2H-WSe2: calculated and measured properties

Volume
- calculated, r2SCAN0: 21.43 Å³/atom
- calculated, rev-vdW-DF2: 20.61 Å³/atom
- calculated, PBE0: 23.01 Å³/atom
- calculated, DFT-PBEsol: 20.42 Å³/atom
- calculated, PET-MAD-S 1.6+D3(BJ) (machine-learned potential): 20.82 Å³/atom
- calculated, DFT-PBE: 24.27 Å³/atom
- calculated, revTPSS: 20.98 Å³/atom
- calculated, vdW-DF2: 23.45 Å³/atom
- calculated, SevenNet-0+D3(BJ) (machine-learned potential): 20.19 Å³/atom
- calculated, optB88-vdW: 21.33 Å³/atom
- calculated, DFT-r2SCAN: 21.76 Å³/atom
- calculated, DFT-HSE06: 22.97 Å³/atom
- calculated, r2SCAN-L: 21.91 Å³/atom
- calculated, DFT (LDA): 19.51 Å³/atom
- measured: 20.26 Å³/atom (diffraction)

Band gap
- calculated, DFT-PBE: 0.88 eV
- calculated, r2SCAN, corrected for spin-orbit coupling: 1.25 eV
- calculated, G0W0 with spin-orbit coupling: 1.39 eV
- calculated, DFT-PBEsol: 0.95 eV
- calculated, GW (G0W0@PBE): 1.28 eV
- calculated, DD-r2SCANH: 1.47 eV
- calculated, evGW0: 1.50 eV
- calculated, GW (G0W0@HSE06): 1.49 eV
- calculated, r2SCAN+D3(BJ): 1.11 eV
- calculated, DFT (LDA): 0.84 eV
- calculated, DFT-r2SCAN: 1.10 eV
- calculated, OFR2: 1.05 eV
- calculated, PBE0: 2.16 eV
- calculated, GW (G0W0@LDA): 1.33 eV
- measured: 1.2 eV (n-type)
- measured: 1.25 eV (an indirect gap, at an unstated temperature)
- measured: 1.23 eV

Density
- calculated, rVV10: 8.791 g/cm³
- calculated, HSE06+D3: 9.357 g/cm³
- calculated, optB88-vdW: 8.93 g/cm³
- calculated, optB86b-vdW: 9.17 g/cm³
- calculated, r2SCAN+D4: 9.09 g/cm³
- calculated, r2SCAN+rVV10: 9.15 g/cm³
- calculated, vdW-DF-cx: 9.38 g/cm³
- calculated, rev-vdW-DF2: 9.177 g/cm³
- calculated, PBE+D3(BJ): 9.532 g/cm³
- calculated, DFT-r2SCAN: 8.69 g/cm³
- calculated, r2SCAN+D3(BJ): 9.21 g/cm³
- measured: 9 g/cm³ (hexagonal)
- measured: 9.2 g/cm³ (hexagonal, 298 K)